crystal, space group, case, lab value, method, remark, result
Al4CO4, Cmc21, +0.5% uniaxial strain along [001], -, HSE06@PBE, -, calculated E_gap 5.11 eV
tetragonal Sn4Au3CuLa2, "P-4m2, No. 115", -, -, DFT-r2SCAN, -, lattice parameter a 4.593 angstrom; lattice parameter c 11.31 angstrom; ρ 9.795 g/cm³; ⟨d_NN⟩ 2.852 angstrom; minimum distance from Sn to its nearest neighbors 2.650 angstrom; largest Sn–ligand distance in the first coordination shell 2.803 angstrom
Ca3Ta2O3Te4, P63, -, -, SevenNet-l3i5 (machine-learned potential), -, atomic volume 23.9 Å3/atom
CaHfN2, Imma, P-1 order, -, PET-OMat-S (machine-learned potential), -, Voigt–Reuss–Hill shear modulus 131.9 GPa; isotropic Young's modulus in the Voigt–Reuss–Hill (VRH) scheme 315.7 GPa; maximum phonon frequency at Γ (simulation cell) 623.1 1/cm; ΔE relative to the R-3m configuration 155.7 meV per atom; VRH Poisson's ratio 0.197; v_L (polycrystal) 6.648 km/s
MnP-type IrSi, "Pnma, No. 62", +0.5% biaxial strain in the (001) plane, -, BLYP, -, "near-Fermi-level density of states (DOS, window half-width ≈ 0.2 eV) 0.453 states/eV per atom"
rhombohedral InCuSi2O6, "R3, No. 146", +1% biaxial strain in the (0001) plane, -, DFT-HSE06, -, calculated smallest valence-to-conduction band gap at the same k-point 2.394 eV; strain energy 2.784 meV per atom; direction-averaged in-plane stress σ_ip (positive for tension) 4.874 GPa
orthorhombic CoPtFeMn, "Imm2, No. 44", -, -, MS-PBEl, doubtful: it includes the strain energy of another functional's geometry, E_f -0.17 eV per atom
beta-Li3TaO4, C2/c, -3% uniaxial strain along [100], unstrained Li3TaO4 (C2/c): smallest direct gap 4.85 eV (diffuse reflectance), HSE12, -, calculated E_gap 6.71 eV
Zr3PtS2Se6, P2/m, -, -, rev-vdW-DF2, -, "near-Fermi-level density of states (DOS, window half-width ≈ 0.4 eV) 0.184 states/eV per atom"
tetragonal Ti2PdFe, "P4/mmm, No. 123", -, -, vdW-DF-cx, -, "near-Fermi-level density of states (DOS, window half-width ≈ 0.2 eV) 1.039 states/eV per atom; Fermi velocity averaged over the Fermi surface 3.544 10⁵ m/s; spin polarization near E_F 9.56 %; largest local magnetic moment (spin contribution) 0.882 Bohr magnetons"
trigonal MoHf4Se8Te2, "P3m1, No. 156", -, -, DFT-HSE06, -, calculated E_gap 0.00 eV
tetragonal ScCuTe2, "I-42d, No. 122", -, -, vdW-DF3-opt1, -, E_f -0.57 eV per atom
Mg2SnCdTe4, C2/m, -, -, PET-MAD-S 1.6 (machine-learned potential), -, atomic volume 28.4 Å3/atom
Y3Sc3B2N8, R3m, -, -, PET-OMat-S (machine-learned potential), -, E_f -0.88 eV per atom
epsilon-TaN, "P-62m, No. 189", +3% uniaxial strain along [1-100], -, HSE12s, "doubtful: the average over energy may be far from the value at the Fermi level itself, and can even change the other way", "near-Fermi-level density of states (DOS, window half-width ≈ 0.2 eV) 0.073 states/eV per atom"
cubic MgUBa2S6, "Fm-3m, No. 225", -, -, AM05, -, m_h* (harmonic average over directions) 0.636 mₑ
trigonal Ta4V2C3N3, "P3m1, No. 156", -, -, DFT (LDA), -, atomic volume 10.1 Å3/atom
tetragonal NbAg2LiSe4, "P-42m, No. 111", -, -, AM05, -, E_f -0.56 eV per atom
monoclinic Ni3Si4, "C2/m, No. 12", -, -, DFT (LDA), -, "near-Fermi-level density of states (DOS, window half-width ≈ 0.2 eV) 0.332 states/eV per atom"
tetragonal CoRu4Zr5, "P4/mmm, No. 123", -, -, SevenNet-l3i5 (machine-learned potential), -, C44 25.08 GPa; VRH Poisson's ratio 0.414; v_L (polycrystal) 4.969 km/s; transverse sound velocity v_t of the polycrystalline aggregate 1.907 km/s; Debye characteristic temperature from elastic data 248.5 K
tetragonal AlCo4Ti5, "P4/mmm, No. 123", -, -, PET-OMat-S (machine-learned potential), -, softest optical mode frequency at q = 0 (negative if unstable) 64.54 1/cm
Hf4Nb4Mo, I4/mmm, -1.2% uniaxial strain along [100], -, DFT-r2SCAN, -, calculated E_gap 0.00 eV
tetragonal PdIr4V5, "P4/mmm, No. 123", -, -, optPBE-vdW, -, atomic volume 14.1 Å3/atom
Ba3As2S8, P-3m1, +1.5% biaxial strain in the (0001) plane, -, DD-r2SCANH, -, onset energy of strong light absorption (abs. coeff. 10/μm) 4.372 eV; reflectivity R(λ = 589 nm) 14.73 %; refractive index n (λ = 589 nm) 2.246; extinction coefficient κ (λ = 589 nm) 0.000; refractive index n (λ = 193 nm) 2.919; extinction coefficient κ (λ = 193 nm) 1.021
trigonal Ti4HfSe5Te5, "P3m1, No. 156", -, -, DFT-HSE06, doubtful: it includes the strain energy of another functional's geometry, E_f -1.07 eV per atom
orthorhombic BiGa2Sr2, "Cmmm, No. 65", +2% biaxial strain in the (001) plane, -, DFT-PBEsol, -, atomic volume 28.7 Å3/atom
monoclinic C12H16ZnN2S8, "C2/m, No. 12", -, -, DFT (LDA), doubtful, m_h* (harmonic average over directions) 2.076 mₑ
tetragonal GaNiCoTa, "P4_2/mmc, No. 131", -, -, DFT-HSE06, -, "near-Fermi-level density of states (DOS, window half-width ≈ 0.4 eV) 0.215 states/eV per atom; spin polarization near E_F 16.29 %; largest local magnetic moment (spin contribution) 1.625 Bohr magnetons"
cubic TaAlPb2O6, "Fm-3m, No. 225", -, -, mBJ, -, m_h* (harmonic average over directions) 0.539 mₑ; median optical transition energy E_med 7.286 eV
trigonal ZnCd2Te3, "P3m1, No. 156", -, -, DFT-PBEsol, -, C33 77.47 GPa; C44 14.19 GPa; VRH Poisson's ratio 0.334; v_L (polycrystal) 3.362 km/s; transverse sound velocity v_t of the polycrystalline aggregate 1.679 km/s; Debye characteristic temperature from elastic data 176.5 K
monoclinic Mo2W2SeTe7, "Cm, No. 8", +1% biaxial strain in the (100) plane, -, rev-vdW-DF2, -, strain energy 2.293 meV per atom; direction-averaged in-plane stress σ_ip (positive for tension) 1.521 GPa
monoclinic Zn4S2SeTe, "Pm, No. 6", -, -, DFT (LDA), -, m_e* 0.12 mₑ